First-principles data

Calculations on a neutral O vacancy (4-fold site) in Hf3ZrO8 (I-42m) (24-atom cell, from the pure elements) with PBE (remark: doubtful: it includes the strain energy of another functional's geometry) yield a ΔEf of 5.9 eV.
With SevenNet-l3i5+D3(BJ) (machine-learned potential), we obtain for a neutral vacancy on the titanium sublattice in rutile TiO2 (24-atom simulation cell, O-rich chemical potentials) a ΔEf of 5.5 eV.
With HSE06@PBE, we obtain for a free-standing 2D crystal of 6R-PbI2 (layer number N = 1) a conduction band minimum below the vacuum level of 3.5 eV.
With PBE+D3(BJ), we obtain for a free-standing 2D crystal of monoclinic ZrMoS4 (Cm) (layer number N = 1) a N(E) within ~0.2 eV of EF of 0.577 states/eV per atom.
Calculations on substitutional iron on the platinum site (site 2 of 3) in monoclinic Pt3PdSi4 (Pm) (substituted fraction x = 1/12) with PET-OMat-S (machine-learned potential) yield a substitutional energy of 0.4 eV.
With PBE, we obtain for MoSi3C4 (P3m1) a formation energy per atom of 0.0 eV/atom.
With PET-OMat-S (machine-learned potential), we obtain for hcp Co (P6_3/mmc) a volume of 11 Å³ per atom. As measured, it has a volume of 11.07 Å³/atom (diffraction).
Calculations on rhombohedral In2TeSe (R3m) with MACE-MPA-0+D3(BJ) (machine-learned potential) yield a G_Hill of 12.59 GPa, a polycrystalline Young's modulus (Hill) of 31.78 GPa, a C11 of 51.28 GPa, a C12 of 18.26 GPa, a C13 of 11.28 GPa and a C33 of 27.78 GPa.